First-principles data

Calculations on BaYMn2O5 (P4/mmm) (uniaxial strain ε = +2.4% along [001]) with LDA (VWN) (remark: not the ground state) yield a calculated band gap of 0.00 eV.
With PBE, we obtain for WSnS2Te2 (Imm2) a calculated band gap of 0.00 eV.
With HSEsol, we obtain for SrHfO3 (P4mm) (at 10 GPa) a calculated band gap of 5.30 eV. When SrHfO3 (cubic perovskite, Pm-3m) at ambient pressure is measured, the band gap is 6.1 eV.
Calculations on HfTiO4 (Pmmm) (-3.6% uniaxial strain along [100]) with r2SCANh yield a calculated band gap of 3.19 eV. Experimentally, HfTiO4 (orthorhombic, Pbcn) has an optical gap of 3.42 eV (nanostructure, nanocrystalline sputtered film, allowed indirect transition, optical transmission).
With GLLB-SC, we obtain for a 2D sheet of Hf2ZrS6 (under an in-plane biaxial strain of +0.75%) a calculated band gap of 2.41 eV.
Calculations on Ga3NAs2 (I-4m2) (on the lattice of Al3NAs2) with PBE+D3(BJ) yield a calculated band gap of 0.00 eV.
Calculations on rutile SnO2 (P42/mnm) with PBE0@PBE yield a calculated band gap of 3.55 eV. When SnO2 (P42/mnm) is measured, the band gap is 3.59 eV (rutile).
Calculations on Ca3GaN3 (P4/mmm) with r2SCAN yield a calculated band gap of 0.00 eV.
Calculations on vanadium(V) sulfide (I4/mmm) with RPBE yield a calculated band gap of 0.00 eV.
With PBEsol, we obtain for MnNi4 (R-3m) a calculated band gap of 0.00 eV.
Calculations on cadmium metastannate (R32) (ε_biax = +1.5% in the (11-20) plane) with PBE yield a calculated band gap of 0.39 eV. In experiments on unstrained CdSnO3 (Pnma), the band gap is 3.0 eV (powder).
Calculations on Nb2Cd3P4 (P-43m) (at the lattice parameters of Nb2Cd3As4) with LDA yield a calculated band gap of 0.00 eV.
With mBJ, we obtain for Mg2SSe (P3m1) (6 GPa) a calculated band gap of 4.64 eV.
Calculations on CoCu (P63/mmc) (-0.8% uniaxial strain along [1-100]) with PBE yield a calculated band gap of 0.00 eV.
Calculations on palladium ditelluride (Pa-3) (2 GPa) with PBEsol yield a calculated band gap of 0.00 eV. When PdTe2 (P-3m1) at ambient pressure is measured, the band gap is 0 eV (a metal, no gap).
Calculations on CuAu-ordered InGaSb2 (ε_biax = +1% in the (001) plane) with PBEsol yield a calculated band gap of 0.00 eV. When unstrained Ga0.5In0.5Sb (alloy, F-43m) is measured, the band gap is 0.43 eV.
Calculations on InAl2P3 (Pmm2) (-2.4% biaxial strain in the (010) plane) with HSE06@PBE yield a calculated band gap of 1.91 eV.
With PBE0@PBE, we obtain for BaPbSi2O6 (Amm2) a calculated band gap of 4.89 eV.
Calculations on zinc-blende copper monobromide (initial symmetry I-4m2) with r2SCAN yield a calculated band gap of 1.00 eV. In the lab, it shows a band gap of 2.94 eV (cubic, 293 K).
With LDA, we obtain for orthorhombic perovskite barium metatitanate (ε_biax = -1% in the (001) plane) a calculated band gap of 2.29 eV. Experimentally, unstrained BaTiO3 (P4mm) has a band gap of 3.2 eV.
Calculations on lead(II) titanate (Amm2) with PBE yield a calculated band gap of 2.17 eV.
Calculations on Ti3GeO8 (Cm) (ε_biax = +3% in the (100) plane) with TPSS yield a calculated band gap of 2.33 eV.
With PBEsol, we obtain for Ba3ZrTi2O9 (P4/mmm) (ε_biax = -0.5% in the (001) plane) a calculated band gap of 1.81 eV.
Calculations on TlCuI3 (P63/mmc) with PBEsol yield a calculated band gap of 0.00 eV.
Calculations on Cd6S2Se3Te (P31m) (uniaxial strain ε = +1.2% along [0001]) with LDA yield a calculated band gap of 0.55 eV.
Calculations on BaAgAs (P63/mmc) with PBE+D3(BJ) (remark: doubtful: the gap is so narrow that the bands may be crossed or inverted) yield a calculated band gap of 0.03 eV.
Calculations on RbKTiCl6 (F-43m) with HSE06 yield a calculated band gap of 3.46 eV.
With r2SCAN+rVV10, we obtain for ZrTiSi2 (Cmmm) a calculated band gap of 0.00 eV.
Calculations on a 2D sheet of SnSSe with PBEsol (remark: doubtful: the gap is so narrow that the bands may be crossed or inverted) yield a calculated band gap of 0.12 eV.
With revPBE, we obtain for In2GaAlN4 (I-4) a calculated band gap of 1.03 eV.
With HSE06, we obtain for Ca2TiVO6 (P4/mmm) (6 GPa) a calculated band gap of 0.00 eV.
Calculations on Ni3TeO6 (R3) (no spin) with mBJ yield a calculated band gap of 0.00 eV. In the lab, Ni3TeO6 (R3) shows an optical gap of 2.6 eV (roughly, the onset of strong interband transitions, at 4.2 and 300 K, from optical transmittance, on a single crystal).